First-principles data

## Br6 Os1 Tl2 [Fm-3m]
PBEsol results
cell volume per atom: 28.6 Å^3/atom

## Cd1 F6 Sn1 [R-3], (0001) in-plane biaxial strain of +1.5%
PET-MAD-S 1.6 (machine-learned potential) results
remark: doubtful: it relaxed to a cell whose proportions differ from the given one's by over 8%
cell volume per atom: 15.2 Å^3/atom
lab value: unstrained Cd1 F6 Sn1 (R-3): volume = 15.06 Å³/atom (diffraction)

## Al2 C4 Ti3 V3 [P3m1]
PBEsol results
cell volume per atom: 11.5 Å^3/atom

## S5 Se1 Sn3 [P3m1], P = 1.5 GPa
r²SCAN+rVV10 results
cell volume per atom: 22.5 Å^3/atom

## AlB3N2As2 [Pmm2], at 6 GPa
LDA results
cell volume per atom: 11.8 Å^3/atom

## CsGeI2Br [Pmmm]
PBE results
cell volume per atom: 40.6 Å^3/atom

## delta-GaSe, uniaxial [11-20] strain of -0.5%
MACE-MPA-0+D3(BJ) (machine-learned potential) results
cell volume per atom: 24.6 Å^3/atom
lab value: unstrained GaSe (P63mc): volume = 24.41 Å³/atom (diffraction)

## Hf1 O3 Pb1 [P4mm]
PBE results
cell volume per atom: 14.4 Å^3/atom
lab value: Hf1 O3 Pb1 (Pbam): volume = 13.97 Å³/atom (diffraction)

## Ge3 Pb1 [P-6m2]
MACE-MPA-0 (machine-learned potential) results
cell volume per atom: 27.8 Å^3/atom

## Al1 Ga3 N4 [Cm], (100) in-plane biaxial strain of +2%
PET-MAD-S 1.6 (machine-learned potential) results
cell volume per atom: 11.5 Å^3/atom

## Al1 O4 P1 [I-4], (001) in-plane biaxial strain of -1%
PBEsol results
cell volume per atom: 15.4 Å^3/atom
lab value: unstrained Al1 O4 P1 (I-4): volume = 12.94 Å³/atom (diffraction)

## Bi1 Zr1 [P63/mmc]
PET-OMat-S (machine-learned potential) results
cell volume per atom: 27.1 Å^3/atom
lab value: Bi1 Zr1 (Cmcm): volume = 24.80 Å³/atom (293 K, diffraction)